{"formula": "kesterite SnZnCu2Se4", "sg": "I-4", "xc": "DFT (r2SCAN)", "volume [Å³/atom]": 23.1, "lab value": "SnZnCu2Se4 (I-42m): volume = 22.93 Å³/atom (diffraction)"}
{"formula": "orthorhombic Be2LiF5", "sg": "C2221", "xc": "r²SCAN+rVV10", "remark": "without LO-TO splitting", "top optical phonon [cm-1]": 941}
{"formula": "tetragonal Ti2NH", "sg": "P-421m", "xc": "DFT (r2SCAN)", "volume [Å³/atom]": 9.4}
{"formula": "tetragonal Rh2RuCa4H12", "sg": "I4/mmm", "xc": "DFT (r2SCAN)", "volume [Å³/atom]": 10.0}
{"formula": "perovskite MnHoO3", "xc": "DFT (r2SCAN)", "density [g/cm³]": 7.99, "energy above competing phases [meV/atom]": 10}
{"formula": "Rb2AtI6Br", "sg": "P1", "xc": "an optimally tuned hybrid (PBE-based)", "tuned share of exact exchange at short range [%]": 44.1, "spread of the Wannier function that it's tuned on [Å²]": 2.25}
{"formula": "orthorhombic TaRbB2O6", "sg": "Pmn21", "xc": "DFT (r2SCAN)", "net moment [μB/atom]": 0.00}
{"formula": "Sn2TeI2", "sg": "P-3m1", "xc": "DFT (r2SCAN)", "static permittivity": 138.5}
{"formula": "monoclinic SnI2Cl6", "sg": "C2/m", "xc": "optB86b-vdW", "density [g/cm³]": 3.41, "energy above competing phases [meV/atom]": 50}
{"formula": "orthorhombic AlSc3O", "sg": "Cmcm", "xc": "r²SCAN+rVV10", "volume [Å³/atom]": 17.0}
{"formula": "KCu6Se6", "sg": "Fmmm", "case": "wavelength: 633, thickness: 10", "xc": "r²SCAN, from the optical spectrum", "plasma energy of the free electrons [eV]": 2.98}
{"formula": "triclinic TaBiO4", "xc": "DFT (r2SCAN)", "static permittivity": 52.7, "lab value": "TaBiO4 (phase not stated): static permittivity = 43.5 (ceramic, at microwave frequency)"}
{"formula": "orthorhombic SnCaSr", "sg": "Pnma", "case": "temperature: 600", "xc": "a constant relaxation time in r²SCAN with spin-orbit coupling", "Seebeck coefficient without doping at 600 K [μV/K]": -247}
{"formula": "orthorhombic Pb2TlYb2", "sg": "Cmmm", "xc": "DFT (r2SCAN)", "shear modulus [GPa]": 20, "Young's modulus [GPa]": 52}
{"formula": "tetragonal PbBrCl", "sg": "P4/nmm", "xc": "r²SCAN+rVV10", "energy of formation [eV/atom]": -1.21}
{"formula": "orthorhombic CrSCl", "sg": "Pmn21", "xc": "r²SCAN+rVV10", "calculated band gap [eV]": 0.73}
{"formula": "tetragonal WCaBa2O6", "sg": "I4/m", "case": "temperature: 300", "xc": "Boltzmann equation in PBEsol", "mean lattice thermal conductivity at 300 K by the Boltzmann equation in PBEsol [W/(m K)]": 1.15}
{"formula": "double perovskite Ba2MgWO6", "sg": "Fm-3m", "xc": "DFT (r2SCAN)", "density [g/cm³]": 7.20, "cohesive energy [eV/atom]": 6.09}
{"formula": "rhombohedral Au3KRb2As2", "sg": "R-3m", "xc": "r²SCAN+rVV10", "density [g/cm³]": 6.86, "energy above competing phases [meV/atom]": 27, "cohesive energy [eV/atom]": 3.04}
{"formula": "BaAg2SiSe4", "sg": "I-42m", "xc": "r²SCAN+rVV10", "remark": "without LO-TO splitting", "top optical phonon [cm-1]": 413}
{"formula": "SrCa5Se", "sg": "R3m", "xc": "DFT (r2SCAN)", "magnetisation [T]": 0.00}
{"formula": "(AsI3)(PI3)", "sg": "P3", "xc": "r²SCAN+rVV10", "energy of formation [eV/atom]": -0.11}
{"formula": "hexagonal Tl2BaNa3", "sg": "P6/mmm", "xc": "DFT (PBEsol)", "density [g/cm³]": 5.23, "states at Fermi level [per eV per atom]": 0.57}
{"formula": "zinc-blende BeSe", "xc": "r²SCAN, at 300 K with vibrations", "volume at 300 K with vibrations by r2SCAN [Å³ per atom]": 17.41}
{"formula": "Li2ZnGe3", "sg": "Pmn21", "xc": "DFT (r2SCAN)", "width of the hyperbolic range of photon energy [eV]": 0.00, "chroma C*": 3, "lightness L*": 78, "redness a*": -1, "yellowness b*": -3, "least plasma energy over polarisations [eV]": 1.25}
{"formula": "potarite (PdHg)", "sg": "P4/mmm", "xc": "DFT (r2SCAN)", "root-mean-square Fermi velocity [10⁵ m/s]": 11.10, "ratio of the middle to the lowest plasma frequency": 1.0}
{"formula": "cubic TiBaO3", "xc": "DFT (r2SCAN)", "hole mass in the heaviest direction [mₑ]": 1.96, "holes' distance to the next band at their edge [eV]": 0.00, "electrons' least distance to the next band, among the states near their edge [eV]": 0.00, "holes' least distance to the next band, among the states near their edge [eV]": 0.00, "distance from the electrons' edge to the other spin's [eV]": 0.00, "distance from the holes' edge to the other spin's [eV]": 0.00}
{"formula": "tetragonal Ca11Si4O18S", "sg": "I4/mmm", "xc": "DFT (r2SCAN)", "energy of formation [eV/atom]": -3.24}
{"formula": "orthorhombic SnS2", "sg": "Pnnm", "xc": "r²SCAN+rVV10", "net moment [μB/atom]": 0.00}
{"formula": "cubic ZnPb2TeO6", "sg": "Fm-3m", "xc": "DFT (r2SCAN)", "remark": "without LO-TO splitting", "top optical phonon [cm-1]": 743}
{"formula": "orthorhombic ZnBa2I2Cl4", "sg": "Fmm2", "xc": "r²SCAN+rVV10", "remark": "without LO-TO splitting", "top optical phonon [cm-1]": 363}
{"formula": "orthorhombic Ir3Zr3Hf2H", "sg": "Cmcm", "xc": "DFT (r2SCAN)", "net moment [μB/atom]": 0.00}